DFT results

Crystal, Symmetry, System, Functional, Result
Ba4Rh, Cmce, -, DFT-r2SCAN, γ (most stable face and termination) 0.25 J/m²; WF of the most easily formed facet in its most stable termination 2.40 eV
Ba15Zr4Ti12GeO48, Cm, -, DFT-HSE06, cell volume per atom 13.3 A^3/atom
Fe4Tc (117), Fmmm, -, DFT-r2SCAN, work function Φ 4.66 eV
HgCd2S3, Cc, N on S's site, "the study of a defect (r2SCAN+rVV10, against HSE06's band edges)", defect formation enthalpy at mid-gap EF under the growth conditions most favourable to the defect 4.02 eV
Fe6Ga2N, P4/mmm, -, DFT-r2SCAN, density 7.80 g/cm3; energy above the convex hull of competing phases 99 meV atom⁻¹; E_coh 4.38 eV per atom; density of states at the Fermi energy 0.33 per eV per atom
Hf3Ge2, P4/mbm, (211) surface, RPBE, RPBE-calculated hydrogen adsorption energy ΔE_H* -1.147 eV
SmTh3N4, Pm-3m, "neutral N vacancy, N-rich", DFT-r2SCAN, defect formation energy 4.27 eV
BaPb2Pt2, P21/m, -, DFT-r2SCAN, computed E_gap 0.00 eV
Ca2Nb2O7, P21/c, -, DFT-r2SCAN, bulk modulus 72 GPa
I8Na2Sn3, C2/m, -, r2SCAN+rVV10, density 4.56 g/cm3; energy above the convex hull of competing phases 29 meV atom⁻¹; E_coh 2.65 eV per atom
AlDyIr, Pnma, -, DFT-r2SCAN, density 11.16 g/cm3; energy above the convex hull of competing phases -27 meV atom⁻¹; density of states at the Fermi energy 0.53 per eV per atom
Ba8O48SnSr8Ti15, Imm2, -, r2SCANh, formation energy -3.38 eV per atom
Ca2P2S6, P21/c, -, "a hybrid's calculation of manganese's light (HSE06 ΔSCF on r2SCAN+U's structure, scaled to measurement)", photon energy of Mn(II) emission 1.61 eV
AsNSr2Zn, P21/m, -, DFT-HSE06, computed E_gap 1.51 eV
MgO16Zn7, R-3, -, r2SCANh, density 5.36 g/cm3; energy above the convex hull of competing phases 213 meV atom⁻¹
Ag7Cr8FeS32Zr8, Fmm2, -, DFT-r2SCAN, formation energy -1.18 eV per atom
GeO8Ti3, C222, -, "derived from HSE06, and from the study of self-trapping (r2SCAN, with the carrier's self-interaction removed), with any spin-orbit correction", computed Eg (incl. any SOC shift) − STH level depth 2.39 eV
Cd5S4Te, I-4, -, "the study of doping limits (r2SCAN+rVV10, against HSE06's band edges)", p-type dopability limit above the valence band edge 0.07 eV; n-type pinning energy below the CBM -0.73 eV
SnTi6Zn (110), Pm-3, -, DFT-r2SCAN, E_surf 1.89 J/m²
ThMg2Pd5, I4/mmm, -, DFT-r2SCAN, shear modulus G 49 GPa; elastic modulus 129 GPa
As3Cd2SbSn2, C2, chlorine interstitial defect, "the study of a defect (r2SCAN+rVV10, against HSE06's band edges)", "defect formation enthalpy at mid-gap EF under the growth conditions most favourable to the defect 1.95 eV; ΔEf of the interstitial (EF at mid-gap, μ of the pure element) -0.09 eV"
L12 NdPt3 (111), -, -, the study of adsorption in the RPA (on RPBE's orbitals and structures), RPA site-preference energy of CO (top minus best other site) 0.01 eV; RPA energy of H at the top site relative to its most stable non-top site 0.16 eV
Cd2MgSe3, Cmc21, -, DFT-r2SCAN, cell volume per atom 28.0 A^3/atom
IO5Sm, C2/c, -, DFT-r2SCAN, formation energy -1.59 eV per atom